When ZrMnSi2 (#31) is calculated with DFT-r2SCAN, the electronic DOS in a window of about ±0.2 eV centered on the Fermi energy is 0.556 states/eV per atom, the spin polarization near the Fermi level is -36.81 % and the maximum site-projected spin moment is 2.546 Bohr magnetons.
When SnPb4SSe4 (#107) (under uniaxial strain of -0.5% in the [100] direction) is calculated with rev-vdW-DF2, the strain energy Es is 0.125 meV atom⁻¹ and the uniaxial stress (+ tensile, − compressive) is -0.234 GPa.
We ran DFT-PBE on Ba4PbSn5O15 (#123) (biaxial ε∥ = -2%, (001) plane) and found that its average electron effective mass is 0.18 m0.
As measured, unstrained InP (F-43m) has a hole mass of 0.6 m_e (298 K, density-of-states). When zinc-blende indium monophosphide (under uniaxial strain of +1% in the [111] direction) is calculated with WC, the harmonic mean of the directional hole effective masses is 0.102 m0.
We ran DFT-PBEsol on Ag2NiSn (#25) (biaxial ε∥ = +3%, (001) plane) and found that its theoretical E_gap is 0.00 eV.
When HfTiN2 (P-6m2) is calculated with PET-MAD-S 1.6 (machine-learned potential), the elastic constant C44 is 154.3 GPa, the VRH Poisson's ratio is 0.182, the isotropic aggregate VP is 6.959 km s⁻¹, the aggregate shear-wave velocity VS is 4.337 km s⁻¹ and the ΘD (elastic) is 649.5 K.
When LiPdAl2 (#225) is calculated with optB88-vdW (remark: doubtful: it includes the strain energy of another functional's geometry), the formation energy per atom is -0.60 eV/atom.
When ordered Sn0.625Si0.375 (#215) is calculated with DFT-PBE, the atomic volume is 30.0 A^3/atom.
When AuBiSe2 (#156) is calculated with vdW-DF-C09, the electronic DOS in a window of about ±0.2 eV centered on the Fermi energy is 0.250 states/eV per atom and the ⟨vF⟩ is 4.046 10⁵ m/s.
We ran DFT (LDA) on LiMg2 (#189) and found that its electronic DOS in a window of about ±0.2 eV centered on the Fermi energy is 0.410 states/eV per atom and its energy relative to the P-3m1 phase is -16.92 meV atom⁻¹.
When Na3Ag3O2I2 (P-4m2) is calculated with DFT-PBEsol, the elastic constant C33 is 75.80 GPa and the elastic constant C44 is 16.18 GPa.
We ran r²SCAN+D3(BJ) on diantimony tritelluride (#166) (biaxial ε∥ = +2%, (0001) plane) and found that its strain energy Es is 5.784 meV atom⁻¹ and its mean biaxial stress (tension positive) is 1.398 GPa.
We ran TPSS on carbon dioxide (#227) and found that its formation energy per atom is -0.21 eV/atom.
We ran DFT-PBE on LiAuTa2O6 (#146) (with the lattice vectors of LiAgTa2O6) and found that its avg. NN distance rNN is 2.009 angstrom and its average distance from the Au site to its 3 nearest neighbors is 2.319 angstrom.
As measured, TiO2 (P42/mnm) has a volume of 10.39 Å³/atom (diffraction). When rutile titanium(IV) oxide (#136) is calculated with GFN1-xTB (tight binding), the atomic volume is 9.3 A^3/atom.
When chalcopyrite zinc silicon diarsenide (#122) (biaxial ε∥ = -3%, (001) plane) is calculated with DFT-PBEsol, the frequency of the lowest Γ-point optical mode (negative values denote imaginary frequencies) is 68.09 cm^-1.
When Si2GeO6 (C2) (+1% uniaxial strain along [010]) is calculated with HSE06@PBE, the theoretical minimum direct band gap is 6.778 eV.
When elemental tin (#225) (ε = +2.4% along [111], all other strain components zero) is calculated with DFT (LDA) (remark: doubtful), the strain energy Es is 1.018 meV atom⁻¹.
We ran PBE+D3(BJ) on Mo3ReS8 (Pmm2) (-2% biaxial strain in the (010) plane) and found that its length of lattice vector a is 3.071 angstrom, its cell length b is 12.17 angstrom, its lattice parameter c is 5.343 angstrom, its D_calc is 6.075 g/cm³, its avg. NN distance rNN is 2.384 angstrom and its shortest bond length from S to its first coordination sphere is 2.368 angstrom.
When HfZrW2Re2 (#44) is calculated with SevenNet-0 (machine-learned potential), the formation energy per atom is -0.32 eV/atom.
We ran DFT-PBEsol on TiPtNi2Si4 (Pm) (+0.8% biaxial strain in the (001) plane) and found that its electronic DOS in a window of about ±0.2 eV centered on the Fermi energy is 0.350 states/eV per atom.
When La2Y2Si3 (#187) is calculated with DFT-r2SCAN, the electronic DOS in a window of about ±0.2 eV centered on the Fermi energy is 1.022 states/eV per atom.
When Sc2InGaY2N6 (#5) is calculated with DFT (LDA), the harmonic mean of the directional hole effective masses is 0.616 m0.
When Cs3LuCl3Br3 (#160) is calculated with DFT-PBEsol, the length of lattice vector a is 8.262 angstrom, the lattice parameter c is 21.09 angstrom, the D_calc is 3.675 g/cm³, the avg. NN distance rNN is 2.879 angstrom, the shortest bond length from Br to its first coordination sphere is 2.726 angstrom and the longest Br bond length in the first coordination shell is 2.726 angstrom.
When an isolated sheet of boron nitride is calculated with DFT (LDA), the theoretical minimum direct band gap is 4.616 eV.
When Cd4SeTe3 (P3m1) is calculated with DFT-PBEsol, the harmonic mean of the directional hole effective masses is 0.130 m0.
When a sheet of GeSb2Se2Te2 is calculated with SCAN (remark: doubtful), the ionization potential (IP) is 5.79 eV.
We ran WC on Cs2FeGaS4 (C2) (+1.5% biaxial strain in the (001) plane) (remark: doubtful) and found that its harmonic mean of the directional hole effective masses is 2.883 m0.
When unstrained BeTe (F-43m) is measured, the band gap is 2.8 eV. We ran GLLB-SC on wurtzite beryllium telluride (biaxial ε∥ = -0.75%, (0001) plane) and found that its theoretical E_gap is 3.42 eV.
We ran PET-OMat-S (machine-learned potential) on AuGaS2 (#166) and found that its formation energy per atom is -0.40 eV/atom.
We ran EAM (force field) on L12 CuNi3 and found that its frequency of the lowest Γ-point optical mode (negative values denote imaginary frequencies) is 202.5 cm^-1.
When lithium bismuthate (#148) (with the lattice vectors of LiNbO3) is calculated with DFT-r2SCAN, the average electron effective mass is 0.41 m0.